Within DFT (LDA), a (111)-oriented surface of antifluorite Li2Te (thickness t = 14.9 Å) (remark: doubtful: it includes the strain energy of another functional's geometry) is found to have a surface energy γ of 0.35 J m⁻². A (110) thin film of AlAs (roughly 10 angstroms thick) was studied in PBE0@PBE, where its calculated direct band gap equals 2.610 eV. Within non-SCC DFTB (tight binding), α-quartz SiO2 (P3121) is found to have a volume per atom of 12.3 Å³/atom. When it is measured, the volume is 12.58 Å³/atom (298 K, diffraction). Zn_{Ti} (site 2 of 2) in Ti4C3 (R-3m) (1/16 substitution) was studied in DFT-PBE, where its near-Fermi-level density of states (DOS, window half-width ≈ 0.4 eV) equals 0.541 states/eV per atom. Within SevenNet-0 (machine-learned potential), the (10-10) surface of wurtzite GaAs (P63mc) (17.5 Å film) is found to have a surface energy γ of 0.48 J m⁻². In the lab, GaAs (F-43m) shows a surface energy of 0.73 J/m² (single crystal, (110) face, indentation bend fracture). Within DFT-PBEsol, an atomically thin sheet of ordered SnPtS2Te1.5Se0.5 is found to have an enthalpy of formation of -0.26 eV atom⁻¹. Within optB88-vdW, an atomically thin sheet of Ge2PbC3 (at an in-plane biaxial strain of +1.2%) (remark: doubtful) is found to have a work function φ of 4.41 eV. The (110) surface of TiCo (Pm-3m) (6.2 Å film) was studied in DFT-PBEsol, where its calculated band gap Eg equals 0.00 eV. Experimentally, bulk TiCo (Pm-3m) has a band gap of 0 eV (a metal, no gap).